Simulation summary

intermetallic ZrIrSn (space group P-62c, no. 190) | r2SCAN meta-GGA | formation energy per atom: -0.83 eV atom⁻¹
rock-salt BaSe (space group Fm-3m), on the r2SCAN+rVV10 structure | evGW0 | calculated direct band gap: 4.01 eV [measured: smallest direct gap 3.66 eV (NaCl structure, 2 K, at X)]
rock-salt europium monosulfide | PBE+D3 (remark: the same as its TO mode, since it is a metal in this method) | LO phonon frequency at Γ: 216 1/cm [measured: zone-centre LO phonon 278 cm⁻¹ (cubic, 2 K, IR measurement)]
NaSb (sodium antimonide) (space group P2_1/c, no. 14) | HSE06, corrected for spin-orbit coupling | calculated energy gap: 0.89 eV [measured: band gap 0.8 eV (monoclinic, approximate)]
Mo2N (space group I41/amd) | optB88-vdW | volume per atom: 12.1 Å3/atom [measured: volume 11.76 Å³/atom (diffraction)]
bytízite (Cu3SbSe3) | DFT (PBEsol) | formation energy per atom: -0.12 eV atom⁻¹ [measured: formation enthalpy -164 kJ/mol (298 K, EMF)]
orthorhombic GeS2 (space group Fdd2) | r2SCAN meta-GGA | formation energy per atom: -0.39 eV atom⁻¹ [measured: GeS2 (phase not stated): formation enthalpy -125.4 kJ/mol, or -0.4332 eV/atom (298 K)]
Ba2ZrS4 (space group I4/mmm) | rVV10 | volume per atom: 28.3 Å3/atom